First-principles data

| Compound | Symmetry | Case | lab value | Method | Remark | Result |
|---|---|---|---|---|---|---|
| Bi₂OS₂ | P4/nmm | 2D slab, 2-layer stack | - | PET-OMAD-S+D3(BJ) (machine-learned potential) | - | cleavage energy 0.92 J m⁻² |
| Zr5C2N3 | C2/m | - | - | PET-MAD-S 1.6 (machine-learned potential) | - | bulk modulus B 215 GPa |
| GeS | R3m | sheet, 2 layers | GeS (orthorhombic layered, Pnma): ionisation energy = 5.74 eV (XPS) | PBE0@PBE | doubtful | ionization potential (IP) 7.09 eV |
| Fe2Co4Ni | - | (100) film, about 10 Å thick (on the ordered crystal's own axes), with Pt for the outermost Co | - | DFT (PBEsol) | - | magnetic moment per atom 1.62 μ_B/atom |
| TiSnS₂Se₂ | P2/m | 2D slab, layer count 1 | - | optB88-vdW | - | workfunction 6.14 eV |
| Ge₂Sn | P3̄m1 | - | - | DFT (PBE) | - | DOS near E_F (about ±0.4 eV) 0.165 states/eV per atom |
| gallium monoarsenide | P3m1 | Pb dopant on a Ga site, substitution level 1/18 | - | DFT (PBE) | - | calculated occupied-unoccupied gap 0.000 eV |
| (112̄0)-oriented ordered Hg₀.₅Zn₀.₅Te surface | R3m | slab thickness = 8.8 Å | - | DFT-LDA | - | electron affinity (EA) 4.14 eV |
| MgSiO3 | C2/m | - | MgSiO3 (Pbca): volume = 10.42 Å³/atom (diffraction) | DFT (PBE) | - | cell volume per atom 10.4 Å³/atom |
| SrCa₂PbO | P4/mmm | - | - | WC | - | cell volume per atom 23.8 Å³/atom |
| (100)-oriented LiMgAs surface | P4/nmm | slab thickness = 11.8 Å | - | rev-vdW-DF2 | - | calculated bandgap 0.00 eV |
| BaCa₃Zn₂N₄ | Amm2 | - | - | DFT-LDA | - | formation energy from the elements -0.83 eV per atom |
| (001)-oriented Fe₃Ni₂ surface | Immm | slab thickness = 19.7 Å | - | DFT (PBEsol) | - | magnetic moment per atom 1.81 μ_B/atom |
| ordered BaSe₀.₂₅S₁.₇₅ | P1 | - | - | DFT-LDA | - | ρ 4.254 g/cc; average nearest-neighbor distance ⟨d_NN⟩ 2.460 Å; unit-cell parameter a 4.658 Å; b-axis length 8.922 Å; lattice parameter c 9.049 Å; average distance between each Se atom and its closest neighbour 2.267 Å |
| AlBN₂ | Pm | neutral N self-interstitial, 32-atom supercell, referenced to the pure elements | - | DFT (PBEsol) | - | formation energy 1.95 eV |
| Cs₂Mg₂Br₃I₃ | P6̄m2 | neutral Cs vacancy (site 1 of 2), 30-atom supercell, referenced to the pure elements | - | MACE-MPA-0 (machine-learned potential) | - | formation energy 3.03 eV |
| Bi5SbSeTe8 | - | neutral Se-on-Te antisite (site 3 of 8) in a sheet, 30-atom cell | - | r2SCAN+D4 | - | electron affinity (EA) 4.41 eV |
| (112̄0)-oriented ordered CdSe₀.₅Te₀.₅ surface | P3m1 | slab thickness = 4.4 Å | - | DFT (PBEsol) | doubtful: it includes the strain energy of another functional's geometry | specific surface energy 0.23 J m⁻² |
| (112̄0)-oriented Rb₂PdC₂ surface | P3̄m1 | slab thickness = 5.3 Å | - | PET-OMAD-S (machine-learned potential) | - | specific surface energy 0.16 J m⁻² |
| hafnium silicon telluride | P4/nmm | neutral Hf vacancy, 24-atom supercell, referenced to the pure elements | - | PBE+D3(BJ) | - | formation energy 4.40 eV |
| HfNbCN | R3m | neutral Nb vacancy, 28-atom supercell, referenced to the pure elements | - | DFT-LDA | doubtful: it includes the strain energy of another functional's geometry | formation energy 4.07 eV |
| hafnium monosilicide | - | film with its surfaces parallel to the (100) planes, approximately 10 Å thick, with Zr on the outermost Hf sites | - | DFT (PBEsol) | - | workfunction 2.73 eV |
| (101̄0)-oriented vanadium(III) nitride surface | P6₃/mmc | slab thickness = 4.8 Å | - | DFT (PBE) | - | specific surface energy 2.05 J m⁻² |
| ordered Ga₀.₅Al₀.₅P | R3m | neutral P vacancy (next to 1 Al and 3 Ga), +4.5% biaxial strain in the (0001) plane (cubic {111}), 28-atom supercell | - | DFT (PBEsol) | doubtful | total magnetic moment per cell 0.175 Bohr magnetons; maximum local spin moment 0.013 Bohr magnetons |